MS0 run on V2Re7 (P-3m1), biaxial ε∥ = -0.8%, (0001) plane finished: D(E) averaged from about 0.2 eV below to about 0.2 eV above EF = 0.768 states/eV per atom
DFT-PBEsol run on Sr4Sb2O (I4mm) finished: hole conductivity effective mass (directional harmonic mean) = 0.263 m_e, shear modulus (VRH average) = 27.06 GPa, Young's modulus (Voigt–Reuss–Hill average) = 66.90 GPa, single-crystal elastic constant C11 = 92.92 GPa, single-crystal elastic constant C12 = 21.63 GPa
TASK run on magnesium telluride (MgTe) (P4_2/mnm), uniaxially strained by +0.5% along [100] finished: threshold energy for strong absorption (10 per micrometer) = 5.331 eV, optical reflectance for 589 nm light = 11.40 %, n(589 nm) = 2.019, k (589 nm) = 0.000, n(193 nm) = 2.862, k (193 nm) = 1.862
DFT-PBEsol run on NaUO3 (Pm-3m) (remark: doubtful) finished: highest spin moment of any atom = 0.826 μB [measured: NaUO3 (Pnma): ordered moment 0.2 μB (for U, low-temperature neutron powder diffraction)]
r²SCAN+rVV10 run on SnReSe4 (P2/m) finished: magnetic moment per atom = 0.23 μB per atom
DFT-PBEsol run on zirconium monophosphide (ZrP) (P6_3/mmc) finished: ρ = 5.469 g cm⁻³, mean nearest-neighbour (NN) spacing = 2.652 Å, lattice parameter a = 3.637 Å, cell length c = 6.477 Å, Zr-site bond length averaged over the 8 nearest neighbours = 2.798 Å [measured: ZrP (phase not stated): density 5.498 g/cm³ (X-ray)]
rigid-ion Morse (force field) run on Ba2SrSn2O7 (I4/mmm), at 10 GPa finished: V/N = 14.1 Å3/atom
PET-MAD-S 1.6 (machine-learned potential) run on SnHg4SeTe4 (I4/mmm) finished: shear modulus (VRH average) = 18.44 GPa, Young's modulus (Voigt–Reuss–Hill average) = 48.97 GPa, single-crystal elastic constant C11 = 90.18 GPa, single-crystal elastic constant C12 = 45.51 GPa, single-crystal elastic constant C13 = 37.21 GPa, single-crystal elastic constant C33 = 44.51 GPa
MN15-L run on molybdenum(VI) fluoride (MoF6) (Im-3m), at 6 GPa (remark: doubtful) finished: hole conductivity effective mass (directional harmonic mean) = 1.103 m_e
DFT (r2SCAN) run on cupric molybdate-III finished: V/N = 11.1 Å3/atom [measured: volume 11.13 Å³/atom (diffraction)]
r²SCAN+D3(BJ) run on LiAg2PS4 (I-42m) finished: calculated band-gap energy = 2.09 eV
DFT (r2SCAN) run on Ni3Co7 (C2/m) finished: magnetic moment per atom = 1.48 μB per atom
sX-LDA run on Mg8S5Se2Te (P3m1) finished: calculated band-gap energy = 1.48 eV
DFT-PBEsol run on Rb3AsS4 (I-43m) finished: softest optical mode frequency at q = 0 (negative if unstable) = 45.02 cm^-1, average high-frequency dielectric constant = 3.791, static refractive index n(0) averaged over directions = 1.947, birefringence (ne − no) = 0.000
DFT-PBEsol run on V2Ta3Nb2C7 (R3m), uniaxially strained by +1.6% along [0001] finished: D(E) averaged from about 0.4 eV below to about 0.4 eV above EF = 0.403 states/eV per atom, E_strain = 3.627 meV/atom, uniaxial stress (+ tensile, − compressive) = 6.947 GPa
GW (G₀W₀@HSE06) run on SbN9 (R-3), at 1 GPa finished: threshold energy for strong absorption (10 per micrometer) = 5.770 eV, optical reflectance for 589 nm light = 11.85 %, n(589 nm) = 2.050, k (589 nm) = 0.000, n(193 nm) = 3.621, k (193 nm) = 0.999
HSE06+D3(BJ) run on zirconium(IV) selenide (ZrSe2) (P6_3mc) finished: calculated band-gap energy = 0.76 eV [measured: ZrSe2 (phase not stated): band gap 1.2 eV (single crystal, 298 K, indirect, E perpendicular to c, optical transmission)]
r²SCAN0 run on Bi2O2Se (I4/mmm), -0.75% uniaxial strain along [100] finished: calculated direct band gap = 3.136 eV, E_strain = 0.457 meV/atom, uniaxial stress (+ tensile, − compressive) = -1.064 GPa
MACE-MPA-0 (machine-learned potential) run on Cs4Mg2Cd2Sb3As (Fmm2), at 1.5 GPa finished: V/N = 34.3 Å3/atom
MACE-MPA-0 (machine-learned potential) run on TiVO3 (R3c) finished: V/N = 10.9 Å3/atom
DFT-PBEsol run on NaLi2Y3S6 (C2/m) finished: softest optical mode frequency at q = 0 (negative if unstable) = 90.41 cm^-1
hybrid DFT (HSE06) run on Mn3Ag5 (P2/m) (remark: doubtful: it includes the strain energy of another functional's geometry) finished: formation enthalpy = 0.06 eV atom⁻¹
AM05 run on Cu2In (I4/mmm) finished: D(E) averaged from about 0.2 eV below to about 0.2 eV above EF = 0.221 states/eV per atom, ⟨vF⟩ = 12.04 10⁵ m/s, energy relative to the P63/mmc phase = -32.46 meV/atom
DFT (LDA) run on InGa2Se4 (P-42m), -1.2% biaxial strain in the (100) plane finished: D(E) averaged from about 0.2 eV below to about 0.2 eV above EF = 0.318 states/eV per atom